Q: What does GLLB-SC give for PbSe$_{5}$Sr$_{4}$ [I4/m]?
A: The calculated band gap is 3.57 eV.

Task: estimate the GLLB-SC result for AsB$_{2}$Sb [P-4m2] (-2.25% strain applied along the [001] axis).
Answer: calculated band gap 0.88 eV

Task: estimate the r2SCAN+D3(BJ) result for Se$_{2}$Te$_{6}$TiZr$_{3}$ [P2/m] (ε$_{biax}$ = +2% in the (001) plane).
Answer: calculated band gap 0.00 eV

Q: What does EV93 give for CdF$_{6}$He$_{2}$Hf [Fm-3m]?
A: The calculated band gap is 6.95 eV.

Q: What does r2SCAN+SOC give for AuNPtSr$_{2}$ [P4/mmm]?
A: The calculated band gap is 0.00 eV.

Task: estimate the WC result for Cu$_{8}$Ru [I4/mmm].
Answer: calculated band gap 0.00 eV

Task: estimate the HSE result for HfLu$_{2}$MgO$_{6}$ [R-3] (lattice parameters set to MgLa$_{2}$HfO$_{6}$ values).
Answer: calculated band gap 5.30 eV

Q: What does HSE give for CsKGaCl5 [Imm2]?
A: The calculated band gap is 4.90 eV.

Q: What does MS-B86bl give for Al$_{3}$As$_{2}$Bi$_{2}$Ga [P3m1] (lattice parameters set to GaAl$_{3}$As$_{2}$Sb$_{2}$ values)?
A: The calculated band gap is 0.00 eV.

Q: What does evGW@r2SCAN give for Cu2CdGeTe4 [I-42m]?
A: The calculated band gap is 0.33 eV.

Task: estimate the r²SCAN result for Al$_{2}$BGa$_{2}$Sb$_{5}$ [R3m].
Answer: calculated band gap 0.00 eV

Q: What does HSE give for CaV$_{2}$O$_{6}$ (calcium metavanadate) [C2/m]?
A: The calculated band gap is 4.46 eV.

Task: estimate the HSE result for GeN$_{4}$SiZr [Imma].
Answer: calculated band gap 1.60 eV

Q: What does GW (G₀W₀@HSE06) give for spinel magnesium orthogermanate (+3% strain applied along the [001] axis)?
A: The calculated band gap is 6.55 eV.
When Mg2GeO4 (spinel, Fd-3m) is measured, the optical gap is 5.1 eV (film, spectroscopic ellipsometry).

Task: estimate the SOGGA result for FLuSe [Cmcm].
Answer: calculated band gap 2.40 eV

Q: What does LC-ωPBE give for LiAlSe2 [R-3m]?
A: The calculated band gap is 7.10 eV.
When LiAlSe2 (Pna21) is measured, the band gap is 3.6 eV (powder, optical band gap).

Q: What does r2SCAN+D3(BJ)-ATM+SOC give for HgPd$_{10}$Zn [C2/m]?
A: The calculated band gap is 0.00 eV.

Q: What does GGA-PBEsol give for K$_{2}$Li$_{2}$O$_{4}$Pt [C2/m] (-0.5% strain applied along the [001] axis)?
A: The calculated band gap is 1.23 eV.

Q: What does LDA give for Cu$_{2}$MgS$_{4}$Si [I-42m] (under biaxial strain of +2.25% in the (001) plane, other dimensions fixed)?
A: The calculated band gap is 1.49 eV.
As measured, unstrained Cu2MgS4Si (Pmn21) has a band gap of 3.2 eV (powder, UV/Vis/NIR diffuse reflectance).

Q: What does PBEsol+DMFT give for TiZrTa2Ge2 [I4mm]?
A: The calculated band gap is 0.00 eV.

Q: What does r2SCAN+D4+SOC give for AuBr$_{2}$Cl$_{2}$K$_{2}$ [Cmmm] (ε$_{biax}$ = -0.5% in the (001) plane)?
A: The calculated band gap is 0.00 eV.

Task: estimate the r2SCAN+SOC result for F$_{6}$GaIn$_{2}$Na [R-3m].
Answer: calculated band gap 3.45 eV

Q: What does HSE give for Cs$_{2}$Hg$_{3}$S$_{8}$Sn$_{2}$ [P-1]?
A: The calculated band gap is 2.75 eV.

Q: What does N12-SX give for CGe$_{3}$Si$_{2}$ [I-4m2] (remark: doubtful)?
A: The calculated band gap is 0.33 eV.